| compound | symmetry | functional | remark | result | measured |
|---|---|---|---|---|---|
| zinc-blende CdTe | - | PBE | - | unit cell dimension a 6.628 Å; density 5.474 g/cm³; avg. NN distance rNN 2.870 Å | a = 6.48 Å (zincblende, 300 K), density = 5.86 g/cm³ (cubic) |
| CsAsF6 | R-3 | PBE | doubtful | unit cell dimension a 8.044 Å | a = 7.723 Å (single crystal, single-crystal X-ray diffraction) |